Computed values

Within r2SCAN+rVV10, Cs2Sr2BiAs [P4mm] is found to have a V/N of 44.7 Å3/atom. AlN$_{2}$Y$_{3}$ [P6$_{3}$/mmc] was studied in r²SCAN, where its width of the hyperbolic region equals 0.39 eV and its average imaginary part of the interband relative permittivity (800–2500 nm) equals 14. Within r²SCAN, AgAu$_{2}$Ba [R-3m] is found to have a width of the hyperbolic region of 0.03 eV and an average imaginary part of the interband relative permittivity (800–2500 nm) of 22. C$_{2}$GePTa$_{4}$ [P-6m2] was studied in r²SCAN, where its absorption cross section per unit volume of a small sphere in water from 400 to 700 nm equals 13 μm²/μm³ and its absorption cross section per unit volume of a small sphere in water from 700 to 1350 nm equals 4.3 μm²/μm³. F$_{5}$Mn$_{3}$O [C2/m] was studied in HSE, where its calculated direct band gap equals 1.80 eV. Within r²SCAN, CoRh2 [P4/nmm] is found to have a width of the hyperbolic region of 0.00 eV and an average imaginary part of the interband relative permittivity (800–2500 nm) of 82. O$_{12}$P$_{3}$SnV$_{2}$ [C2] was studied in r2SCAN+U, where its electron band mass equals 14.00 m_0. Within HSE, cesium nickel chloride [P6$_{3}$/mmc] is found to have a max abs(m) in Ni atomic spheres of 1.68 μ_B. When it is measured, the ordered moment is 0.9 μB (for Ni, neutron diffraction). Within r²SCAN, Mg$_{2}$TiZr$_{2}$ [I4/mmm] (remark: metallic, and in good metals electrons carry most of the heat) is found to have a B/G ratio of 1.66, a speed of longitudinal sound waves of 5.34 km/s, a transverse elastic wave velocity v$_{t}$ of 3.09 km/s, a mean sound velocity v$_{m}$ of 3.42 km/s, a Debye temperature of 365 K and a glass limit of κ$_{lat}$ of 0.82 W/m-K. Within r²SCAN, Zr2Ir3Pt3 [Pmmm] is found to have a bulk elastic modulus of 267 GPa. O$_{9}$Ru$_{2}$Sr$_{4}$ [P321] was studied in r²SCAN, where its largest on-site spin moment (sphere-integrated) equals 1.42 μ_B, its mean spin-splitting energy over the uppermost 1 eV of the occupied bands equals 0.004 eV, its mean spin-splitting energy over the first 1 eV of the unoccupied bands equals 0.003 eV and its energy of the lowest competing magnetic order relative to the lowest altermagnetic order equals 5.5 meV per magnetic atom. Ni$_{2}$PtZn$_{2}$ [C2/m] was studied in r²SCAN, where its electric field gradient (EFG) V$_{zz}$ at nickel nuclei equals -1.16 ×10²¹ V/m², its quadrupole asymmetry parameter for nickel equals 0.71, its absolute value of the nuclear quadrupole coupling constant of nickel equals 4.55 MHz, its highest-frequency Ni NQR line equals 2.46 MHz, its electric field gradient (EFG) V$_{zz}$ at zinc nuclei equals 2.72 ×10²¹ V/m² and its quadrupole asymmetry parameter for zinc equals 0.26. Within r2SCAN+rVV10, HfSe$_{6}$Tl$_{2}$Y$_{2}$ [C2/m] is found to have an absolute value of the nuclear quadrupole coupling constant of hafnium of 227 MHz and a highest-frequency Hf NQR line of 47.4 MHz. Within r2SCAN shifted to the HSE06 gap, AgCrO4 [P21/c] is found to have an index of refraction for b-polarized light (589 nm) of 2.32, a refractive index at 589 nm nearly normal to the ab plane of 2.64 and a real part of the refractive index at 589 nm with the electric field 7° off the a axis of 3.31. Within r2SCAN+rVV10, Li2PbHgBr6 [R3] is found to have a first-neighbor distance r(Li–Br) of 2.63 Å, a first-neighbor distance r(Hg–Br) of 2.74 Å and a first-neighbor distance r(Pb–Br) of 2.96 Å. MgTaTi [P4/nmm] was studied in r²SCAN, where its electronic DOS at the Fermi energy equals 0.80 per eV per atom. Within r²SCAN, Mg$_{6}$PdZn [I4/mmm] is found to have a first-neighbor distance r(Mg–Pd) of 2.77 Å, a first-neighbor distance r(Mg–Zn) of 2.77 Å and a nearest-neighbour Mg–Mg distance of 3.07 Å. Within r2SCAN shifted to the HSE06 gap, F$_{12}$OTl$_{2}$Zr$_{3}$ [R-3m] is found to have an E$_{onset}$ (direct absorption, α = 1/μm) of 5.86 eV, a calculated energy difference ΔE (absorption onset minus band gap) of 0.17 eV, an E$_{onset}$ (direct absorption, α = 10/μm) of 6.39 eV, a 589 nm absorption coefficient due to k-conserving transitions of 0.00 per μm and a maximum theoretical PV efficiency for a 0.5-micrometer-thick absorber (direct absorption only) of 0.0 %. Within r²SCAN, NP$_{2}$Zr$_{6}$ [C2/m] is found to have an electric field gradient (EFG) V$_{zz}$ at phosphorus nuclei of -2.10 ×10²¹ V/m², a quadrupole asymmetry parameter for phosphorus of 0.87, an electric field gradient (EFG) V$_{zz}$ at nitrogen nuclei of -1.30 ×10²¹ V/m², a quadrupole asymmetry parameter for nitrogen of 0.95, an absolute value of the nuclear quadrupole coupling constant of nitrogen of 0.641 MHz and a highest-frequency N NQR line of 0.634 MHz. Ga$_{3}$Sc$_{3}$Si [Imm2] was studied in r²SCAN, where its Sc 3d projected DOS at the Fermi level (states/eV per Sc atom) equals 0.92, its Ga 4s projected DOS at the Fermi level (states/eV per Ga atom) equals 0.019, its Ga 4p projected DOS at the Fermi level (states/eV per Ga atom) equals 0.22 and its Si 3p projected DOS at the Fermi level (states/eV per Si atom) equals 0.13. CrGeOS [Amm2] was studied in r2SCAN+rVV10, where its electric field gradient (EFG) V$_{zz}$ at sulfur nuclei equals -4.83 ×10²¹ V/m², its quadrupole asymmetry parameter for sulfur equals 0.18, its absolute value of the nuclear quadrupole coupling constant of sulfur equals 8.10 MHz and its highest-frequency S NQR line equals 4.07 MHz. Within r²SCAN, NiRhTaZn [F-43m] is found to have a reflectance dip wavelength of 510 nm and a reflectance at the local minimum of the reflection spectrum of 46 %. Au$_{5}$MgZn$_{6}$ [Immm] was studied in r²SCAN, where its Im ε$_{inter}$ at ħω = 3 eV equals 9.1 and its Im ε$_{inter}$ at ħω = 5 eV equals 3.3. Within r2SCAN+rVV10, BaP$_{2}$S$_{8}$U [P4$_{2}$/mbc] is found to have a formation energy relative to the convex hull of 0.0 meV per atom, an energy of cohesion of 4.46 eV per atom, a theoretical density of 3.78 g/cm³ and a ΔE$_{f}$ with SOC of -1.130 eV per atom.